Simulation summary

[HSE06] 1T-vanadium diselenide (space group P-3m1, #164): density of states within about 0.4 eV of the Fermi level = 0.346 states/eV per atom, spin polarisation near the Fermi level = 83.48 %, largest spin moment on one atom = 1.320 μB
[PBEsol] tetragonal potassium azide: volume = 16.2 Å³/atom [expt.: volume 16.62 Å³/atom (diffraction)]
[r2SCAN] SnSi7 (space group I-42m), at 4 GPa (remark: without LO-TO splitting): highest zone-center phonon = 532 cm-1
[HSE06+D3(BJ)] Ge₃S₅Se (space group Cm, #8) (remark: doubtful): electron effective mass = 0.32 m_e
[HSE06] Cd5S2Te3 (space group R3m): calculated smallest direct gap = 0.900 eV
[r2SCAN] InGa6As5Sb2 (space group Imm2), -2% biaxial strain in the (001) plane: volume = 24.6 Å³/atom
[PBEsol] RbF₂ (space group I4/mmm, #139), uniaxial strain ε = +3% along [100]: volume = 18.7 Å³/atom
[LDA (VWN)] MoNiO₃ (space group R-3, #148): density of states within about 0.2 eV of the Fermi level = 0.459 states/eV per atom, spin polarisation near the Fermi level = 7.87 %, largest spin moment on one atom = 0.967 μB
[r2SCAN] RhAsSe (space group P213), on the lattice of RhAsTe: calculated smallest direct gap = 1.279 eV
[LDA] SnZn₄S₃Se₂ (space group Imm2, #44): density of states within about 0.2 eV of the Fermi level = 0.130 states/eV per atom
[N12] SnPd₂Au (space group P4/mmm, #123) (remark: doubtful: it relaxed to a cell whose proportions differ from the given one's by over 8%): density of states within about 0.2 eV of the Fermi level = 0.525 states/eV per atom, mean Fermi velocity = 4.894 10⁵ m/s, Drude plasma energy (mean over directions) = 5.243 eV, Drude plasma energy (in the basal plane) = 5.399 eV, Drude plasma energy (along c) = 4.915 eV, resistivity times mean free path, ρλ (mean over directions) = 11.15 10⁻¹⁶ Ω m²
[PBEsol] MgSrRb₂Sb₂ (space group P-4m2, #115) (remark: doubtful): mean electronic relative permittivity = 7.272, mean lattice thermal conductivity at 300 K = 0.824 W/(m K), lattice thermal conductivity across the c axis at 300 K = 0.902 W/(m K), lattice thermal conductivity along the c axis at 300 K = 0.669 W/(m K), mean lattice thermal conductivity at 300 K with a single isotope of each element = 0.827 W/(m K), long-wavelength refractive index (mean over directions) = 2.697
[HSE06] InGa3AsSb3 (space group R3m): formation energy = -0.24 eV/atom
[HSE06] AuCoSr₄ (space group P4/mmm, #123): bulk modulus = 20 GPa
[r2SCAN+rVV10] platinum(II) sulfide (space group P4₂/m, #84), under uniaxial strain of -4.5% in the [110] direction, other dimensions fixed: calculated band gap = 0.48 eV [expt.: unstrained PtS (P42/mmc): optical gap 0.8 eV (298 K)]
[r2SCAN] InBa₅ (space group P4/mmm, #123), under biaxial strain of -1.2% in the (100) plane (remark: without LO-TO splitting): highest zone-center phonon = 86 cm-1